Calculated properties

| crystal | symmetry | functional | V/N [Å3/atom] | expt. |
|---|---|---|---|---|
| CsGaP | C2/m | r2SCAN+rVV10 | 35.4 | - |
| FeSnF6 | P-1 | r2SCAN+U | 13.7 | FeSnF6 (R-3): volume = 14.09 Å³/atom (diffraction) |